DFT results

Crystal, Symmetry, System, Theory, Remark, Volume [Å³ per atom], experiment
Sn3Si4C5, #156, -, r2SCAN meta-GGA, -, 16, -
TlCrO2Cl2, #25, in the ferromagnetic phase, r2SCAN+rVV10, -, 18, -
Mg2AgF5, #63, -, HISS+SOC, -, 13, -
Al2Ga2N3As, #156, uniaxial strain ∥ [0001]: -3.6%, GGA-PBEsol, -, 13, -
ordered W0.2Mo0.8, #12, -, MACE-MPA-0 (machine-learned potential), -, 16, -
wurtzite ZnTe, #186, (10-10) in-plane biaxial strain of -2.4%, r2SCAN meta-GGA, -, 28, unstrained ZnTe (P63mc): volume = 27.59 Å³/atom (diffraction)
LiCN, Cc, at 0.5 GPa, GGA-PBEsol, -, 14, LiCN (Pnma) at ambient pressure: volume = 17.69 Å³/atom (diffraction)
CO2, Pa-3, at 4 GPa, rVV10, -, 12, "CO2 (Pa-3) at ambient pressure: volume = 14.82 Å³/atom (150 K, diffraction)"
CrNi3Al2, #65, spin-parallel state, DFT-LDA, -, 11, -
CaIrO3-type Al2O3, Cmcm, at 1.5 GPa, r2SCAN meta-GGA, -, 8, Al2O3 (R-3c) at ambient pressure: volume = 8.47 Å³/atom (diffraction)
Ti2CrGa2, P4/mbm, -, r2SCAN meta-GGA, -, 16, -
β-quartz-type AlPO4, -, (0001) in-plane biaxial strain of -2%, r2SCAN meta-GGA, -, 14, "unstrained AlPO4 (P3221): volume = 12.88 Å³/atom (298 K, diffraction)"
C6H9N3S2, P21, -1.2% biaxial strain in the (001) plane, rVV10, -, 11, -
CB4Cl6O, #160, at 2 GPa, HSE06+D3, -, 19, "CB4Cl6O (R3m) at ambient pressure: volume = 22.69 Å³/atom (292 K, diffraction)"
CuSn, #139, -, MACE-MPA-0 (machine-learned potential), -, 20, CuSn (P63/mmc): volume = 19.33 Å³/atom (diffraction)
CBr4, #121, -, HSE06+D3, -, 34, CBr4 (C2/c): volume = 31.88 Å³/atom (diffraction)
CrPd9Ag2, #123, magnetic moments reversed on every other (001) plane, GGA-PBEsol, doubtful: the cell isn't fully relaxed, 15, -
MoGe2, #180, -, r2SCAN0, -, 15, MoGe2 (Pnma): volume = 15.65 Å³/atom (diffraction)
YPt2Si, #194, -, GGA-PBEsol, -, 18, -
RbSbSeTe, #160, -, GGA-PBEsol, -, 33, -
SnI3Br, #31, -, r2SCAN+D3(BJ), -, 45, -
C18H4F4N4S4, P-1, at 2 GPa, r2SCAN+D3(BJ), -, 11, "C18H4F4N4S4 (P-1) at ambient pressure: volume = 12.15 Å³/atom (93 K, diffraction)"
Ba3Zn2Pb2Ge2, #8, -, r2SCAN meta-GGA, -, 31, -
VP2S6, R3, -, rev-vdW-DF2, -, 21, -